DFT results

According to r2SCAN, monoclinic SiO$_2$ (#9) (-3.6% uniaxial strain along [010]) has a lattice parameter a of 5.099 Å, a unit cell dimension b of 8.299 Å, a lattice constant c of 8.175 Å, a density ρ of 2.311 g cm⁻³, a mean NN distance of 1.607 Å and a shortest Si nearest-neighbour distance of 1.601 Å. Measurements on SiO2 (Cc) find a = 18.49, b = 4.991 Å (single crystal, single-crystal X-ray diffraction, on the paper's own axes). Measurements on unstrained SiO2 (tridymite, Cc) find a density of 2.3 g/cm³.

At the PBEsol level, cubic SbO$_2$ (#225) shows a calculated band gap of 0.00 eV. Measurements on SbO2 (Pna21) find a band gap of 3.26 eV (powder, UV-vis absorption at room temperature).

According to SevenNet-l3i5 (machine-learned potential), trigonal Cs$_2$CuScCl$_6$ (#164) (-1.5% biaxial strain in the (11-20) plane, other dimensions held) has a strain energy per atom of 0.945 meV atom⁻¹ and a half-trace of the in-plane stress tensor (compression negative) of -0.720 GPa.

According to LDA, cubic WSe$_3$ (#221) has a density of states N(E) averaged over approximately E$_F$ ± 0.2 eV of 0.691 states/eV per atom and a Fermi velocity averaged over the Fermi surface of 6.012 10⁵ m/s.

According to AM05, monoclinic Hf$_3$CN$_2$ (#12) (C2/m order with 39% unlike pairs) has a density of states N(E) averaged over approximately E$_F$ ± 0.4 eV of 0.245 states/eV per atom.

According to LDA, monoclinic RbYAl$_8$ (#12) (+1.5% biaxial strain in the (010) plane, other dimensions held) (remark: doubtful) has a density of states N(E) averaged over approximately E$_F$ ± 0.2 eV of 0.287 states/eV per atom.

According to rev-vdW-DF2, hexagonal MoPI (#187) has a density of states N(E) averaged over approximately E$_F$ ± 0.2 eV of 0.832 states/eV per atom, a spin polarization near the Fermi level of 53.71 % and a largest single-site spin moment (m$_{max}$) of 1.524 μB.

At the GFN1-xTB (tight binding) level, orthorhombic AlB$_5$N$_6$ (#38) (at 2 GPa) shows an electron band mass of 1.21 m_0.

At the PBEsol level, rhombohedral TiSi$_3$O$_8$ (#166) (-2.25% biaxial strain in the (11-20) plane, other dimensions held) shows an electron band mass of 3.01 m_0.

According to PBE+D3(BJ), trigonal PtMoS$_2$Te$_2$ (#156) has a mean atomic volume of 20.4 Å3/atom.

At the r²SCAN+rVV10 level, trigonal ordered Al$_{0.5}$Sc$_{0.5}$N (#156) shows a hole effective mass (harmonic mean over directions) of 0.469 m_0.

According to vdW-DF-C09, rhombohedral CaCl$_2$ (#166) has a K$_0$ of 22 GPa.

According to r2SCAN, hexagonal SrHCl (#194) has a calculated E$_g$^dir of 4.194 eV.

At the PBEsol level, tetragonal ordered Si$_{0.5}$Ge$_{0.5}$ (#119) shows a density ρ of 5.032 g cm⁻³, a mean NN distance of 2.559 Å, a lattice parameter a of 4.933 Å, a lattice constant c of 2.731 Å and a mean bond length between the Si site and its 6 nearest neighbours of 2.617 Å.

According to optB86b-vdW, trigonal SnReS$_3$Se (#156) (+1.2% uniaxial strain along [0001]) has a density of states N(E) averaged over approximately E$_F$ ± 0.2 eV of 0.508 states/eV per atom.

At the GW (G₀W₀@PBE) level, cubic CaMgFeH$_6$ (#216) (+0.75% biaxial strain in the (110) plane) shows a calculated band gap of 2.63 eV.